elpasolite Cs2NaScF6
functional: DD-r2SCANH with spin-orbit coupling
calculated band gap: 12.64 eV

Fe11Co3Pt2 (Pm-3m, No. 221)
functional: r2SCAN meta-GGA
largest atomic moment: 3.10 μB
magnetisation: 2.28 T
size of the spin polarisation at Fermi level: 1 %
lead of parallel spins over the best other order: 180 meV per magnetic atom

NaLi2BN2 (P-42_1m, No. 113)
functional: r2SCAN meta-GGA
formation energy: -0.84 eV per atom

Gd2ZnSb4 (P-4m2, No. 115)
functional: r2SCAN meta-GGA
volume: 26.7 Å³ per atom

LiNi2Si2 (I4/mmm, No. 139)
functional: r2SCAN meta-GGA
net magnetic moment: 0.00 μB per atom

HgCr2Se3S (Imm2)
functional: r2SCAN fit to orders, mean field
mean-field Curie temperature by the fit to orders: 307 K

Cu4NbS4Cl (I-4, No. 82)
functional: r2SCAN+rVV10
volume: 19.0 Å³ per atom

Cr2V3Se6 (P-31m, No. 162)
functional: HSE06 hybrid DFT
calculated least direct gap: 0.76 eV

NdBO3 (Pnma)
functional: DFT (PBE)
formation energy: -3.02 eV per atom

CrHfN2 (R-3m, No. 166)
functional: r2SCAN meta-GGA
net magnetic moment: 0.52 μB per atom

SrTiSiO5 (C2/c, No. 15)
functional: r2SCAN meta-GGA
bulk modulus: 141 GPa

AgHgBr3 (Cm, No. 8)
functional: r2SCAN+rVV10
net magnetic moment: 0.00 μB per atom

magnesium thioaluminate (Pc, No. 7), start: HSE06
functional: G₀W₀@HSE06
least direct gap by G0W0 from HSE06: 5.94 eV
excess of the least direct gap over the band gap by G0W0 from HSE06: 0.02 eV
measured: MgAl2S4 (Pnma): optical gap 4.33 eV (at 13 K, by optical absorption, on a single crystal)

Y12Ni5Ga2 (Imm2, No. 44)
functional: r2SCAN meta-GGA
net magnetic moment: 0.05 μB per atom

Rb2LiDyBr6 (Fm-3m, No. 225)
functional: r2SCAN+rVV10
remark: 4f levels left out
calculated band gap: 4.68 eV

BaYb3O4 (Pm-3m, No. 221)
functional: HSE06 hybrid DFT
calculated least direct gap: 1.23 eV